First-principles data

MoTiV₂ in #225 was studied in PET-OMat-S (machine-learned potential), where its bulk modulus B_0 equals 163 GPa. Within SCAN, HfPdZn4 in P4/mmm is found to have a DOS within ~0.2 eV of E_F of 0.427 states/eV per atom. RhTa₃W₂ in #123 was studied in DFT (PBEsol), where its calculated band gap E_g equals 0.0 eV. Within DFT (PBEsol), Na3LiSe2 in P-4m2 is found to have a modulus of rigidity (Hill average) of 13.32 GPa, an isotropic Young's modulus in the Voigt–Reuss–Hill (VRH) scheme of 34.34 GPa, an elastic tensor component C11 of 45.90 GPa, an elastic tensor component C12 of 19.47 GPa and an elastic tensor component C13 of 15.89 GPa. Within TM, CaF₆HgMg in #44 is found to have a cell volume per atom of 13 Å3/atom. L12 FeNi₃ in #221 ((001) biaxial strain, ε_∥ = +2.4%, ε_⊥ = 0) was studied in r2SCAN meta-GGA, where its wavenumber of the lowest-lying optical phonon at the Brillouin zone centre (negative if imaginary) equals 188.5 cm^-1. Within PET-MAD-S 1.6 (machine-learned potential), Li3BiSe3S in Cm is found to have a wavenumber of the lowest-lying optical phonon at the Brillouin zone centre (negative if imaginary) of 55.61 cm^-1. Within r2SCAN meta-GGA, Ag₅Ti in #123 (keeping the HfAg₅ lattice) (remark: without LO-TO splitting) is found to have a maximum zone-center phonon frequency (no LO-TO splitting) of 195 cm^-1. Si₄VW in #129 was studied in DFT (PBEsol), where its wavenumber of the lowest-lying optical phonon at the Brillouin zone centre (negative if imaginary) equals 105.9 cm^-1, its ρ_ab (phonon-limited, 300 K) equals 13.75 μΩ cm, its c-axis resistivity due to electron-phonon scattering at 300 K equals 41.93 μΩ cm, its electron-phonon coupling parameter equals 0.173 and its electron MFP at 300 K equals 12.83 nm. zircon-type lutetium phosphate in #141 (at 4 gigapascals) was studied in optB88-vdW, where its calculated band gap E_g equals 6.1 eV. Experimentally, LuPO4 (I41/amd) at ambient pressure has an optical gap of 8.6 eV (host exciton creation energy). O₃TiV in #161 was studied in DFT (PBEsol) (remark: not the ground state; doubtful), where its formation energy per atom equals -2.7 eV/atom. Within HSE06 hybrid DFT, Bi₅Ga₅InP in #156 is found to have a calculated band gap E_g of 0.0 eV. Within RPA@r²SCAN, Mo₃N₂Zr in #38 is found to have a formation energy per atom of -0.5 eV/atom. Within PET-MAD-S 1.6 (machine-learned potential), CuIr₂Ta in #139 ((001) biaxial strain, ε = +0.8%) (remark: without LO-TO splitting) is found to have a maximum zone-center phonon frequency (no LO-TO splitting) of 185 cm^-1. Within PET-OMAD-S (machine-learned potential), cotunnite-type lead bromide (at 6 gigapascals) (remark: without LO-TO splitting) is found to have a maximum zone-center phonon frequency (no LO-TO splitting) of 160 cm^-1. Within PET-OMat-S (machine-learned potential), ordered Ga₀.₅In₀.₅As₀.₅Sb₀.₅ in #156 (remark: without LO-TO splitting) is found to have a maximum zone-center phonon frequency (no LO-TO splitting) of 238 cm^-1. Within Stillinger-Weber (force field), CdZn3Se4 in P-4m2 is found to have a wavenumber of the lowest-lying optical phonon at the Brillouin zone centre (negative if imaginary) of 63.19 cm^-1. CaZn2SnSi in I-4m2 was studied in r2SCAN meta-GGA, where its density ρ equals 5.107 g/cm3, its mean distance to the closest neighbouring atom equals 2.680 Å, its a-axis length equals 4.312 Å, its c-axis length equals 11.11 Å and its mean Sn-site bond distance (CN = 8) equals 2.862 Å. GeO in Fm-3m was studied in OFR2, where its cell volume per atom equals 13 Å3/atom. AlB3NAs3 in Pm was studied in r2SCAN meta-GGA, where its formation energy per atom equals 0.2 eV/atom. AuB in #164 was studied in HSE06 hybrid DFT, where its DOS within ~0.2 eV of E_F equals 0.286 states/eV per atom and its mean Fermi velocity ⟨v_F⟩ equals 10.05 10⁵ m/s. Ag₂Cu₂MgSr in #164 was studied in HSE12s, where its wavenumber of the lowest-lying optical phonon at the Brillouin zone centre (negative if imaginary) equals 55.05 cm^-1. CdPb2As2 in R-3m was studied in r²SCAN+rVV10, where its density ρ equals 8.517 g/cm3, its mean distance to the closest neighbouring atom equals 2.851 Å, its a-axis length equals 4.133 Å, its c-axis length equals 26.75 Å and its mean Pb-site bond distance (CN = 3) equals 2.843 Å. Within rev-vdW-DF2, Ge₂IrLaSn in #107 is found to have a bulk modulus B_0 of 92 GPa. Ga₅InSb₇Sc in #160 was studied in r2SCAN meta-GGA, where its calculated minimum direct band gap equals 0.357 eV. CoRhFeGa in Pmmm was studied in MACE-MPA-0 (machine-learned potential), where its highest Γ-point phonon frequency of the simulation cell equals 277.3 cm^-1 and its mixing enthalpy with respect to P4/mmm Co₂FeGa and P4/mmm Rh₂FeGa equals 26.89 meV/atom. titanium phosphide in #160 was studied in r2SCAN meta-GGA (remark: doubtful), where its room-temperature resistivity equals 37 μΩ cm. Within DFT (PBEsol), Li₃MgSc₈ in #8 is found to have a formation energy per atom of 0.1 eV/atom. SrNiGeN in P4/nmm was studied in SevenNet-0 (machine-learned potential), where its formation energy per atom equals -0.5 eV/atom. Within B3LYP, Al₂GaSb₃ in #36 is found to have a calculated band gap E_g of 1.6 eV. MgZn2Se3 in P63mc was studied in rSCAN, where its electron effective mass m* equals 0.15 mₑ. Within r²SCAN+D3(BJ), InSSiTe₂ in #5 (at 0.5 gigapascals) is found to have a maximum first-shell bond length around tellurium of 2.509 Å and a dilatation ΔV/V of -2.010 %.